crystal; space group; system; method; remark; result; expt.
fcc platinum; -; -; PBEsol; -; DOS within ~0.4 eV of EF 1.524 states/eV per atom; -
In₅Cu; P-3m1; -; optB88-vdW; -; DOS within ~0.2 eV of EF 0.461 states/eV per atom; -
NbAuAl₂; P4/mmm; -1% isotropic strain within the (100) plane; PBEsol; -; volume 15.7 Å^3/atom; -
CaMgAuAl; Cmc2₁; -; rev-vdW-DF2; doubtful: it includes the strain energy of another functional's geometry; formation energy from the elements -0.57 eV atom⁻¹; -
NbReMo₂Se₈; Pmm2; -; TM; -; DOS within ~0.4 eV of EF 0.428 states/eV per atom; -
CaAu₂Ga₃; P6/mmm; -; BLYP; -; calculated band-gap energy 0.00 eV; -
V3Mo; Fm-3m; -; HSE06; -; "DOS within ~0.2 eV of EF 1.056 states/eV per atom; average electron speed at the Fermi level 5.877 10⁵ m/s"; -
Hf2NiS4; Cm; -; HSE06; -; highest Γ-point phonon frequency of the simulation cell 376.8 cm^-1; -
YCuTeS; Cm; -; WC; doubtful: it includes the strain energy of another functional's geometry; mixing energy relative to YCuS₂ and YCuTe₂ in the P3m1 structure 35.43 meV/atom; -
Ga3Al2N4P; Cm; +2% biaxial strain in the (010) plane; PET-OMat-S (machine-learned potential); -; "strain energy Es 9.478 meV/atom; mean biaxial stress (tension positive) 5.782 GPa"; -
Rb2K3LiO2Te; Pmm2; -; RS-DDH; -; calculated band-gap energy 3.18 eV; -
ScGa2N3; Immm; -; PBEsol; -; "ρ 6.231 g/cm3; avg. NN distance rNN 2.105 angstrom; unit-cell parameter a 3.040 angstrom; b lattice parameter 4.409 angstrom; c 9.003 angstrom; mean bond length between the Ga site and its 6 nearest neighbours 2.142 angstrom"; -
CaCu₂GeSi; I4mm; -; r2SCAN+D3(BJ)-ATM; -; volume 16.4 Å^3/atom; -
InGaAl₂Sb₂As₂; Cm; uniaxial strain ε = +1.2% along [010]; mTASK; -; calculated lowest direct band-gap energy E_dir 1.048 eV; -
rubidium dichloroiodate; R-3m; -; r2SCAN; -; volume 33.8 Å^3/atom; -
Sr₂PtO₄; Cmmm; -; SG4; without LO-TO splitting; highest Γ-point phonon frequency 525 cm^-1; -
MgVCl₆; R-3; -; PBEsol; -; magnetic moment per atom 0.12 Bohr magnetons per atom; -
RbCu₂VS₄; Ama2; +6.75% shear deformation between [100] and [010]; MACE-MPA-0 (machine-learned potential); -; "strain energy Es 2.280 meV/atom; shear stress τ 0.481 GPa"; -
D019 Mn₃Ge; -; (11-20) biaxial strain, ε∥ = +2.4%, ε⊥ = 0; PBEsol+DMFT; -; calculated band-gap energy 0.00 eV; unstrained Mn3Ge (phase not stated): band gap 0 eV (a metal, no gap)
AlBPSb; P3m1; +2% isotropic strain within the (0001) plane; PBEsol; -; "strain energy Es 10.10 meV/atom; mean biaxial stress (tension positive) 4.071 GPa"; -
magnesium molybdate; C2/c; -; HSE06+BSE; -; "Eb^exc of the direct-exciton ground state 1.280 eV; lowest dipole-allowed exciton energy 3.354 eV; 589 nm refractive index with excitonic contributions included 2.190"; MgMoO4 (C2/m): refractive index 1.82 (powder, at 589 nm, least principal value, grain immersion in white light)
NaCaCdP; F-43m; -; HSEsol; -; volume 22.6 Å^3/atom; -
Ti₅Al; Cmmm; -; r2SCAN; doubtful; room-temperature resistivity 99.1 μΩ cm; -
Li₃PTe₄; I-42m; -; PBEsol; doubtful: it relaxed to a cell whose proportions differ from the given one's by over 8%; calculated band-gap energy 0.46 eV; -
TaW₂C₂; Immm; -; SevenNet-l3i5 (machine-learned potential); without LO-TO splitting; highest Γ-point phonon frequency 598 cm^-1; -
Th₃Te₃H₃IBr₂; Cm; -; SevenNet-0+D3(BJ) (machine-learned potential); -; volume 26.3 Å^3/atom; -
InGeCrF₆; P3; uniaxial strain ε = -1.5% along [11-20]; LDA; -; maximum spin magnetic moment on a single atom 2.696 μ_B; -
ZrPt₂Zn; P4/mmm; -; HSE06; -; Debye temperature from elastic constants 285.4 K; -
Hf4SiC2As; P-6m2; -; r2SCAN; -; calculated band-gap energy 0.00 eV; -
Na3Ir3Se5S; Cm; -; PBEsol; -; incompressibility 62 GPa; -
PtPd₂; I4/mmm; -; r2SCAN; -; "C13 191.6 GPa; C33 251.4 GPa; C44 64.44 GPa; polycrystalline Poisson's ratio ν (Hill average) 0.390; polycrystalline longitudinal sound velocity 4.342 km/s; polycrystalline shear wave velocity 1.842 km/s"; -
ordered SrGa₀.₅Al₀.₅; R3m; -; optB88-vdW; -; "C33 40.80 GPa; C44 7.39 GPa; polycrystalline Poisson's ratio ν (Hill average) 0.252; polycrystalline longitudinal sound velocity 3.798 km/s; polycrystalline shear wave velocity 2.188 km/s; Debye temperature from elastic constants 220.8 K"; -